Simulation summary

tetragonal LuNbO4 in P-4m2, P = 16 GPa | MACE-MPA-0 (machine-learned potential) | mean atomic volume 10 Å3/atom
orthorhombic CuLuF4 in Cmmm, P = 1 GPa | CHGNet 0.3.0 (machine-learned potential) | mean atomic volume 15 Å3/atom
cubic perovskite PbTiO3 | PBEsol | mean atomic volume 12 Å3/atom; vs measured: PbTiO3 (P4mm): volume = 12.62 Å³/atom (298 K, diffraction)
wurtzite GaN in P63mc | PBE+D3(BJ)-ATM | mean atomic volume 12 Å3/atom; vs measured: volume = 11.52 Å³/atom (diffraction)
trigonal In2Ga4P3As3 in P3m1 | PET-OMat-S (machine-learned potential) | mean atomic volume 24 Å3/atom
rhombohedral GaAlO3 in R-3, biaxial ε∥ = +1.6%, (0001) plane | PBE | mean atomic volume 10 Å3/atom
hexagonal CoCu in P-6m2 | PBE | mean atomic volume 11 Å3/atom
tetragonal Ag3Cl2Br in I4/mmm | PBE | mean atomic volume 23 Å3/atom
monoclinic LiBiV2O7 in P21 | PBE+U | mean atomic volume 17 Å3/atom
trigonal SnSSe in P3m1, P3m1-type order, 10% pairs of dissimilar atoms | PET-OMat-S+D3(BJ) (machine-learned potential) | mean atomic volume 24 Å3/atom
monoclinic HfMn9O20 in C2/m | PBE+U | mean atomic volume 10 Å3/atom
rhombohedral Li2Co3TaO8 in R-3m | MACE-MPA-0 (machine-learned potential) | mean atomic volume 10 Å3/atom
trigonal PbZnNCl in P3m1 | LDA | mean atomic volume 21 Å3/atom
trigonal Cs5RbBr6 in P-3m1 | PBEsol | mean atomic volume 45 Å3/atom
orthorhombic ZrHf7Si8 in Pmmm | PET-MAD-S 1.6 (machine-learned potential) | mean atomic volume 18 Å3/atom
tetragonal WMoO6 in P4/mmm, P = 15 GPa | PBE | mean atomic volume 13 Å3/atom
monoclinic Sr2HfSnO6 in C2/m | LDA | mean atomic volume 13 Å3/atom
rhombohedral Cs4PbCTe in R3m | r2SCAN | mean atomic volume 56 Å3/atom
hexagonal BaCuAs in P63/mmc, P = 1 GPa | MACE-MPA-0 (machine-learned potential) | mean atomic volume 25 Å3/atom
WMo5 in C2/m, +3% biaxial strain in the (100) plane | LAK | mean atomic volume 17 Å3/atom
trigonal RuCo in P3m1 | PBEsol | mean atomic volume 12 Å3/atom
trigonal Ga2Al2N3P in P3m1 | PBE | mean atomic volume 13 Å3/atom
Ga3AlAs4 in Pmm2, +2% biaxial strain in the (100) plane | PBEsol | mean atomic volume 23 Å3/atom
half-Heusler TiPtSn in F-43m, biaxial ε∥ = -1.5%, (001) plane | r2SCAN | mean atomic volume 19 Å3/atom; vs measured: unstrained TiPtSn (F-43m): volume = 19.48 Å³/atom (diffraction)
tetragonal TiMoRh3Co3 in P4mm, biaxial ε∥ = -0.8%, (001) plane | PET-OMat-S (machine-learned potential) | mean atomic volume 13 Å3/atom
rhombohedral Ru4Ge3Si in R3, biaxial ε∥ = -1%, (0001) plane | PBEsol | mean atomic volume 14 Å3/atom
monoclinic Pb2P2S7 in C2, +1% [001] uniaxial strain | PBEsol | mean atomic volume 24 Å3/atom
monoclinic GaInO3 in Cm | MACE-MPA-0+D3(BJ) (machine-learned potential) | mean atomic volume 12 Å3/atom; vs measured: GaInO3 (P63/mmc): volume = 11.42 Å³/atom (diffraction)
monoclinic Ta2NbCN2 in Cm, Cm-type order, 44% pairs of dissimilar atoms | PBE | mean atomic volume 12 Å3/atom
tetragonal W3MoO12 in I4mm, biaxial ε∥ = -1.5%, (100) plane | PBEsol | mean atomic volume 14 Å3/atom
cubic MgS in F-43m | CHGNet 0.3.0 (machine-learned potential) | mean atomic volume 23 Å3/atom; vs measured: MgS (Fm-3m): volume = 17.61 Å³/atom (diffraction)
HfTaC2 in P4/mmm | PBEsol | mean atomic volume 12 Å3/atom